At the DFT (PBE) level, a sheet of MoW2S4Se2 (remark: doubtful) shows a conduction band minimum below the vacuum level of 4.03 eV.

At the DFT-LDA level, a (1 1 0)-oriented surface of chalcopyrite ZnGeP2 (d_slab = 7.7 Å) shows a conduction band minimum below the vacuum level of 4.76 eV. Measurements on ZnGeP2 (I-42d) find an electron affinity of 3.58 eV.

At the PW91 level, the (110) surface of SnSe2 [I-42d] (8.9 Å film) shows a conduction band minimum below the vacuum level of 4.91 eV. Experiment gives SnSe2 (P-3m1) an electron affinity of 5.18 eV (n-type).

At the r2SCAN meta-GGA level, a (0 1 0)-oriented surface of In3PAsSb [#8] (d_slab = 6.5 Å) shows a conduction band minimum below the vacuum level of 4.42 eV.

According to PBE0@PBE, a (1 1 0)-oriented surface of HfSiO4 [#216] (d_slab = 11.7 Å) has a conduction band minimum below the vacuum level of 3.87 eV.

According to HSE06@PBE, a (11-20)-oriented surface of ordered Mg0.5Zn0.5Se [#156] (d_slab = 4.1 Å) has a conduction band minimum below the vacuum level of 3.12 eV.

According to rev-vdW-DF2, a sheet of GeSb2Se2Te2 [#160] (2 monolayers) (remark: doubtful) has a conduction band minimum below the vacuum level of 5.21 eV.

At the DFT-LDA level, a (0 0 1)-oriented surface of rock salt RbCl (d_slab = 16.7 Å) shows a conduction band minimum below the vacuum level of 1.73 eV. When RbCl (Fm-3m) is measured, the electron affinity is 0.5 eV (film, photoelectric yield with synchrotron radiation).